DFT results

Formula, Space group, System, Theory, Remark, Result, measured
Zr2NiGa, P4/mmm, -, MACE-MPA-0 (machine-learned potential), -, c44 35.84 GPa; isotropic Poisson ratio (VRH) 0.378; polycrystalline longitudinal elastic wave velocity v_l 4.492 km s⁻¹; transverse sound velocity v_t of the polycrystalline aggregate 1.988 km s⁻¹; θ_D^el 256.2 K, -
Fe6Co2PdNi, P4mm, -, PBEsol+SOC, -, net magnetization 2.1 μB per atom, -
KInP2S7, C2, at 2 gigapascals, r2SCAN+D3(BJ), doubtful, m_h* (harmonic average over directions) 1.193 m_0, -
H4FeO2Br2, C2/m, uudd state, DFT-HSE06, -, net magnetization 0.0 μB per atom, -
Pt2Al, P63/mmc, -, DFT (LDA), -, cell volume per atom 14 Å³ per atom, -
Ta5Mn4Ni, P4/mmm, -, PBEsol+DMFT, -, computed bandgap energy 0.0 eV, -
SnFBr, C2/m, -, DFT-HSE06, -, computed minimum vertical band gap 3.345 eV, -
AgAu3In4O8, R-3m, -, evGW@r2SCAN, -, computed minimum vertical band gap 1.722 eV, -
A7 phosphorus, R-3m, -, HSE06+D3(BJ), -, average DOS within approximately ±0.2 eV of the Fermi level 0.112 states/eV per atom, -
Ge2Si3C2, R3m, -, DFT-PBEsol, -, average DOS within approximately ±0.4 eV of the Fermi level 0.178 states/eV per atom, -
SnPtS2Te2, P2/m, -1.2% isotropic strain within the (001) plane, rev-vdW-DF2, -, average DOS within approximately ±0.2 eV of the Fermi level 0.244 states/eV per atom; E(ε) − E(0) 1.818 meV per atom; mean in-plane normal stress in the tension-positive convention -0.909 GPa, -
Cs3FeSe4, I4/mmm, -, vdW-DF-C09, not the ground state, net magnetization 0.5 μB per atom, -
Ag2In2GaSn3, C222, +2% isotropic strain within the (100) plane, v2-sregTM, -, computed bandgap energy 0.0 eV, -
HgAl2Po4, I-4, +1% isotropic strain within the (001) plane, GAM, -, cell volume per atom 40 Å³ per atom, -
lead(IV) sulfide, Fm-3m, -, SCAN, doubtful: it includes the strain energy of another functional's geometry, formation energy 0.3 eV/atom, -
Ba3Lu2S6, I4/mmm, -, LAK, -, m_h* (harmonic average over directions) 0.759 m_0, -
C18H10Cl2O2S2, P-1, at 2 gigapascals, r2SCAN+D4, doubtful, m_h* (harmonic average over directions) 3.662 m_0, -
TiNb3Co7Ag, R3m, -, DFT-PBEsol, -, computed bandgap energy 0.0 eV, -
silicon monotelluride, Cmc21, "ε_[001] = -0.75%, uniaxial", SCAN0, -, computed bandgap energy 1.8 eV, "unstrained SiTe (amorphous): optical gap = 1.24 eV (mobility edge to mobility edge transition, pump-probe reflectivity)"
rhombohedral antimony(III) telluride, -, [1-100]–[0001] shear strain: +3.38%, HSE06+D3, -, average nearest-neighbor distance 3.009 Å; smallest first-neighbour distance of tellurium 2.976 Å; longest Te bond length in the first coordination shell 3.151 Å, -
zinc metasilicate, R32, -, DFT-PBEsol, -, cell volume per atom 9 Å³ per atom, ZnSiO3 (C2/c): volume = 11.05 Å³/atom (diffraction)
zincblende cobalt mononitride, -, -1% isotropic strain within the (110) plane, DFT-HSE06, -, average DOS within approximately ±0.2 eV of the Fermi level 0.571 states/eV per atom; Fermi velocity averaged over the Fermi surface 6.133 10⁵ m/s, -
Cs2K2CdAsP, R-3m, R-3m order with 100% unlike pairs, DFT-HSE06, -, ΔE relative to the R3m configuration -0.064 meV per atom, -
Rb3SeO4F, I4/mcm, lattice parameters set to K3SeO4F values, CAM-B3LYP, -, computed bandgap energy 9.7 eV, -